Compound & Space group & Case & Theory & Volume [Å³ per atom] & experiment \\
\hline
V-Mo-Fe compound V$_2$MoFe & F$\bar{4}$3m, #216 & - & PBEsol & 12.7 & - \\
SnSi$_3$O$_8$ & P2/m, #10 & - & r2SCAN & 8.8 & - \\
In2Ga2PAs3 & P3m1 & +3.6% uniaxial strain along [0001] & LDA & 24.6 & - \\
Tl3VS4 & I-43m & - & SCAN0 & 27.2 & volume = 26.41 Å³/atom (diffraction) \\